Calculated properties

- Sr2CPNIBr (space group No. 6): HLE17 (remark: doubtful) me* 2.05 m_0
- ordered Sr0.5Ca0.5Bi2O4 (space group No. 8): RS-DDH theoretical bandgap 4.1 eV
- ordered Ba1.5Sr0.5MnO3 (space group No. 5): MACE-MPA-0 (machine-learned potential) (remark: without LO-TO splitting) highest phonon wavenumber at q = 0 (without LO–TO splitting) 452 cm-1
- vanadium gallium selenide VGaSe2 (space group No. 166): r²SCAN density of states within about 0.2 eV of the Fermi energy 0.555 states/eV per atom, average Fermi velocity 4.318 10⁵ m/s
- Rh-Co-Ir-Al compound RhCo2Ir2Al5 (space group No. 123): PBEsol bulk modulus 217 GPa
- Au3AlSbBi (space group No. 11): HSE06 density of states within about 0.4 eV of the Fermi energy 0.295 states/eV per atom
- VHfS3Te (space group No. 156), under biaxial strain of -3% in the (0001) plane: r2SCAN+rVV10 magnetic moment 0.2 μ_B/atom
- α-molybdenum diboride, [1-100] axis strained uniaxially by +1%: PBEsol density of states within about 0.2 eV of the Fermi energy 0.487 states/eV per atom, average Fermi velocity 6.532 10⁵ m/s, total energy per atom referenced to zero strain 1.230 meV per atom, σ (uniaxial, tension positive) 4.638 GPa
- ordered Sr0.25Ca0.75Po (space group No. 221): vdW-DF-C09 bulk modulus 37 GPa
- Ni2Te3 (space group R-3m), at 4.5 GPa: MS-PBEl density of states within about 0.2 eV of the Fermi energy 0.531 states/eV per atom
- Na-Ba-Hg-Bi compound NaBaHgBi (space group No. 216): r²SCAN me* 0.19 m_0
- Ga2Al2BP5 (space group No. 160), R3m ordering, 0% unlike pairs: r²SCAN E_form -0.4 eV per atom
- ZnBi2Te (space group R3m): PET-OMAD-S+D3(BJ) (machine-learned potential) (remark: without LO-TO splitting) highest phonon wavenumber at q = 0 (without LO–TO splitting) 186 cm-1
- Nb-Mo compound NbMo6 (space group No. 166): r²SCAN average volume per atom 16 A^3/atom
- Ga4In3N7 (space group R3m): PET-OMat-S (machine-learned potential) (remark: without LO-TO splitting) highest phonon wavenumber at q = 0 (without LO–TO splitting) 562 cm-1
- Sc-Co-In compound Sc2CoIn (space group No. 123): MACE-MPA-0 (machine-learned potential) E_form -0.4 eV per atom
- Sr-Zn compound Sr4Zn (space group No. 139): LDA density of states within about 0.2 eV of the Fermi energy 0.791 states/eV per atom
- Ni-Au-Zn compound Ni2AuZn (space group No. 123), at 5 GPa: PBEsol magnetic moment 0.1 μ_B/atom
- ordered Ga1.5Al1.5N2P (space group No. 156), [11-20] axis strained uniaxially by -3%: PBEsol average volume per atom 13 A^3/atom
- Ru-Co-Pd-Pt compound Ru5CoPd3Pt (space group No. 25): MACE-MPA-0 (machine-learned potential) average volume per atom 14 A^3/atom
- Sr2LuFeO6 (space group Fm-3m): r²SCAN (remark: not the ground state) maximum local spin moment 2.567 μ_B
- ordered Zn0.75Hg0.25S0.75Se0.25 (space group No. 38): PBEsol (remark: doubtful) direction-averaged optical dielectric constant 7.555, long-wavelength index of refraction (isotropic average) 2.749
- lithium copper zirconium telluride LiCu3ZrTe4 (space group No. 215): AM05 E_form -0.4 eV per atom
- manganese aluminum boride MAB phase (space group No. 65): WC theoretical bandgap 0.0 eV [lab value: band gap 0 eV (metallic, no gap)]
- Ge2SnS2Te (space group No. 164): PBEsol E_form -0.3 eV per atom
- ZnCu2GeSTe3 (space group No. 8), under biaxial strain of +1.2% in the (001) plane: MACE-MPA-0 (machine-learned potential) average volume per atom 26 A^3/atom
- Nb-Rh-Cu compound NbRhCu4 (space group No. 216): rSCAN density of states within about 0.2 eV of the Fermi energy 0.285 states/eV per atom
- C6H7N3OS (space group No. 14), at 1 GPa: DD-r2SCANH theoretical smallest valence-to-conduction band gap at the same k-point 4.526 eV
- Ti6C (space group P-31m): LDA E_form -0.2 eV per atom
- HfZrIr2Co2In2 (space group P-4m2): LDA softest optical mode frequency at q = 0 (negative if unstable) 80.18 cm-1
- In3B3N4Sb2 (space group No. 38): r2SCAN+D3(BJ) E_form 0.1 eV per atom
- ZnNiC4N4 (space group No. 132), at 6 GPa: PBEsol theoretical smallest valence-to-conduction band gap at the same k-point 2.742 eV